Computed values

crystal, space group, case, method, remark, result, experiment
tetragonal PtPd2NiSi2, P-4m2, -, PET-OMat-S (machine-learned potential), -, elastic modulus C44 46.23 GPa, -
beta-GaN, -, "(001) biaxial strain, ε = +3%", HSE06@PBE, -, calculated bandgap 2.64 eV, "unstrained GaN (zincblende, F-43m): band gap = 3.3 eV (0 K, direct)"
trigonal CuGaS2, P3m1, "(0001) biaxial strain, ε = -1%", PET-OMat-S (machine-learned potential), -, E(ε) − E(0) 1.735 meV atom⁻¹; mean biaxial stress (tension positive) -1.442 GPa, -
CdMnSSe, Cm, +3.6% shear strain between [010] and [001], PBEsol, -, largest single-site spin moment (m_max) 4.100 μ_B; E(ε) − E(0) 1.207 meV atom⁻¹; shear stress σs 0.447 GPa, -
trigonal Cd2Fe2Ta2O9, P-3c1, -, r2SCAN, -, largest single-site spin moment (m_max) 3.690 μ_B, -
tetragonal Sr2HfTiO6, P4mm, -, PBE, -, heat of formation -3.25 eV per atom, -
tetragonal Fe2Co3Ag3, P4mm, -, LDA, doubtful, spin polarisation in the vicinity of the Fermi level -56.62 %, -
tetragonal NbP, I41md, -, PBE, -, elastic modulus C44 101.5 GPa; Poisson's ratio (Hill) 0.262; longitudinal sound velocity vl (polycrystalline) 7.183 km s⁻¹; polycrystalline transverse sound velocity 4.080 km s⁻¹; θD from elastic constants 535.2 K, "C44 = 109 GPa (tetragonal non-centrosymmetric, single crystal, 77 K, ultrasound pulse-echo)"